Computed values

According to HSE06, orthorhombic SrSnO3 (Pnma) has a theoretical band gap Eg of 3.62 eV. Experiment gives it a band gap of 3.9 eV (powder, 295 K, UV-Vis-NIR reflectance).
According to HSE06, CaLaAlSiN4 (P2_1) has a theoretical band gap Eg of 3.17 eV.
At the r²SCAN+U level, TlCa7YCu7F32 (P2) shows a theoretical band gap Eg of 1.72 eV.
At the HSE06 with spin-orbit coupling level, ScAlO3 (R3c) shows a theoretical band gap Eg of 6.65 eV.
According to HSEsol, Cs2MgGeTe2Se2 (P-42_1m) has a theoretical band gap Eg of 2.15 eV.
At the HSE06 level, Mg3B14C6N8 (P-3) shows a theoretical band gap Eg of 2.23 eV.
At the G0W0 with spin-orbit coupling level, La8LuSc7SbAsSe12S8Br2 (P1) shows a theoretical band gap Eg of 2.24 eV.
According to HSE06, Ce2ZrO6 (P2_1/m) has a theoretical band gap Eg of 3.48 eV.